First-principles data

C24H12Cl6 in P-1, #2 by r2SCAN+D3(BJ) (remark: doubtful: the cell isn't fully relaxed) -> enthalpy of formation 0.01 eV atom⁻¹
MgAg2SiTe4 in I-42m, #121 by M08-SO -> calculated minimum direct band gap 3.009 eV
Ti5Ir in P4/mmm, #123 by PET-OMAD-S (machine-learned potential) -> ΘD (elastic) 322.6 K
MoCo3NiSi7 in Pmm2, #25 by PBEsol -> volume 13.0 Å^3/atom
In3AlGaP2As3 in Pm, #6, under uniaxial strain of -2.4% in the [001] direction by r2SCAN -> volume 24.8 Å^3/atom
HgCN2 in P2_1/c, #14, P = 8 GPa by r2SCAN+rVV10 -> a 5.427 Å, b-axis lattice constant 7.024 Å, cell parameter along the c axis 5.902 Å, ρ 7.825 g/cm3, avg. NN distance rNN 1.435 Å, minimum first-shell distance around Hg 2.093 Å; vs measured: HgCN2 (P21/c): a = 5.552 Å (diffraction by Liu et al., on the paper's own axes)
PdAuCu3 in C2/c, #15 by PBEsol -> density of states within about 0.2 eV of the Fermi energy 0.310 states/eV per atom
Hf2VIn in P4/mmm, #123 by PBEsol -> density of states within about 0.2 eV of the Fermi energy 1.041 states/eV per atom, average Fermi velocity 2.872 10⁵ m/s
Hf3V3GeSi2 in P-62m by r2SCAN -> volume 16.4 Å^3/atom
MgTi2B6 in P6/mmm, #191 by TPSS -> density of states within about 0.2 eV of the Fermi energy 0.202 states/eV per atom
AgPd5Cd2 in I4/mmm, #139 by r2SCAN -> enthalpy of formation -0.27 eV atom⁻¹
Mg2CoCu3O6 in Pm, #6, ↑↑ spin arrangement by PBEsol -> net magnetic moment μ 0.16 μB/atom
Nb3Mo2Ru in Cmmm by r2SCAN -> volume 16.4 Å^3/atom
cubic inverse perovskite Sr3SiO by r2SCAN -> enthalpy of formation -1.49 eV atom⁻¹
Cd3Be5Se4Te4 in R3m, #160 by PBEsol (remark: doubtful: the gap is so narrow that the bands may be inverted) -> harmonic mean of the directional hole effective masses 0.333 m₀
ZrMnRh2 in P4/mmm, #123 by PBEsol -> calculated Eg 0.00 eV